{"formula": "SrPb2Ti3O9", "sg": "P4mm, #99", "case": "substitutional vanadium on the titanium site (site 1 of 3), 8.33% V doping", "xc": "DFT (PBE)", "unit-cell parameter a [angstrom]": 3.849, "c [angstrom]": 13.71, "average distance from the impurity site to the 5 nearest atoms [angstrom]": 1.906, "relative change in mean atomic volume [%]": 0.307}
{"formula": "aluminum antimonide", "case": "neutral missing antimony atom (VSb), supercell size: 32 atoms", "xc": "PBE+D3(BJ)", "remark": "doubtful", "total spin moment m_s of the cell [μB]": 0.333, "largest single-site spin moment (m_max) [μB]": 0.051}
{"formula": "lead fluoride", "sg": "Fm-3m, #225", "case": "substitutional antimony on the lead site (SbPb), 1-in-8 replacement", "xc": "DFT (PBEsol)", "total spin moment m_s of the cell [μB]": 1, "largest single-site spin moment (m_max) [μB]": 0.306}
{"formula": "Ba2SrSi6", "sg": "C2/m", "case": "(010) surface, 4.0 Å film", "xc": "DFT (PBEsol)", "mean nearest-neighbour distance [angstrom]": 2.680, "slab thickness d between the centres of the outermost atoms [angstrom]": 2.579, "shortest interatomic distance [angstrom]": 2.282}
{"formula": "InAl4P3As2", "sg": "R3m, #160", "case": "neutral aluminum-on-phosphorus antisite defect (AlP) (next to 3 Al and 1 In), 40-atom host supercell, chemical potentials taken from the elemental phases", "xc": "revTPSS", "remark": "doubtful: it includes the strain energy of another functional's geometry", "defect formation energy [eV]": 3.7}
{"formula": "cesium tin(IV) iodide", "sg": "Fm-3m, #225", "case": "substitutional germanium on the tin site (GeSn), 1-in-4 replacement", "xc": "rSCAN", "remark": "doubtful: it includes the strain energy of another functional's geometry", "substitution energy E_sub [eV]": 1.4}
{"formula": "In2GaAl3N6", "sg": "P3m1", "xc": "DFT (LDA)", "calculated largest gap near E_F [eV]": 0.878, "calculated E_LUMO − E_HOMO [eV]": 0.878}
{"formula": "BaClBr", "sg": "P4/nmm", "case": "(100) surface, 12.3 Å film", "xc": "DFT (PBE)", "electron affinity [eV]": 2.5}
{"formula": "GeSi3O8", "sg": "C2/m, #12", "case": "neutral missing silicon atom (VSi) (site 2 of 2), supercell size: 36 atoms", "xc": "DFT (PBEsol)", "remark": "doubtful: the moment doesn't fit the electron count, so bands are partly filled on this k-mesh", "total spin moment m_s of the cell [μB]": 3.163, "largest single-site spin moment (m_max) [μB]": 0.316}
{"formula": "Ba4HfZrPb2O12", "sg": "I4/mmm, #139", "xc": "DFT (r2SCAN)", "average volume per atom [Å3/atom]": 15}
{"formula": "rhombohedral Sb", "sg": "R-3m", "experimental value": "volume = 30.20 Å³/atom (diffraction)", "xc": "DFT (PBE)", "average volume per atom [Å3/atom]": 32}
{"formula": "CrPtTe2", "sg": "P-3m1, #164", "case": "(11-20)-oriented surface, 4.2 Å thick", "xc": "DFT (PBEsol)", "density of electronic states g(E) within roughly 0.2 eV on either side of the Fermi level [states/eV per atom]": 0.523, "largest single-site spin moment (m_max) [μB]": 2.829}
{"formula": "δ-MoN", "sg": "P63mc", "case": "S substituting for N (site 2 of 2), 1 in 16", "xc": "DFT (PBEsol)", "density of electronic states g(E) within roughly 0.4 eV on either side of the Fermi level [states/eV per atom]": 0.435}
{"formula": "Cd3SSe2", "sg": "P-3m1", "xc": "DFT (PBEsol)", "remark": "doubtful: the average over energy may be far from the value at the Fermi level itself, and can even change the other way", "density of electronic states g(E) within roughly 0.4 eV on either side of the Fermi level [states/eV per atom]": 0.265}
{"formula": "ilmenite lithium niobate", "experimental value": "a = 5.212, c = 14.356 Å (diffraction)", "xc": "DFT (PBEsol)", "unit-cell parameter a [angstrom]": 5.190, "c [angstrom]": 14.15}
{"formula": "SnSi3O8", "sg": "Cmmm", "case": "neutral Si vacancy (site 1 of 2), 24-atom cell", "xc": "SCAN", "total spin moment m_s of the cell [μB]": 3.999, "largest single-site spin moment (m_max) [μB]": 0.402}
{"formula": "MgZnSn2O6", "sg": "R3, #146", "case": "neutral zinc-on-tin antisite defect (ZnSn) (site 2 of 2), 40-atom host supercell, chemical potentials taken from the elemental phases", "xc": "DFT (PBEsol)", "defect formation energy [eV]": 4.3}
{"formula": "D022 NbPd3", "sg": "I4/mmm", "case": "(100) surface, 5.8 Å film", "xc": "DFT (r2SCAN)", "remark": "doubtful: it includes the strain energy of another functional's geometry", "E_surf [J/m^2]": 2.3}
{"formula": "InGaPAs", "sg": "Cm, #8", "case": "(010)-oriented surface, 8.2 Å thick", "xc": "PET-OMat-S+D3(BJ) (machine-learned potential)", "E_surf [J/m^2]": 0.7}
{"formula": "germanium", "experimental value": "volume = 22.63 Å³/atom (298 K, diffraction)", "xc": "DFT (PBE)", "average volume per atom [Å3/atom]": 25}
{"formula": "SrPtAs", "sg": "P63/mmc, #194", "case": "(11-20)-oriented surface, 8.6 Å thick", "xc": "PW91", "vacuum work function [eV]": 3.7}
{"formula": "yttrium orthoaluminate", "sg": "R-3c, #167", "case": "(11-20)-oriented surface, 5.3 Å thick", "xc": "BLYP", "electron affinity [eV]": 1.8}
{"formula": "ZrHfN2", "sg": "P4/mmm, #123", "case": "(110)-oriented surface, 9.0 Å thick", "xc": "DFT (PBEsol)", "calculated band gap [eV]": 0.0}
{"formula": "GeIn2Te4", "case": "neutral germanium-on-indium antisite defect (GeIn) in a sheet, 28-atom host supercell, chemical potentials taken from the elemental phases", "xc": "DFT (r2SCAN)", "defect formation energy [eV]": 0.9}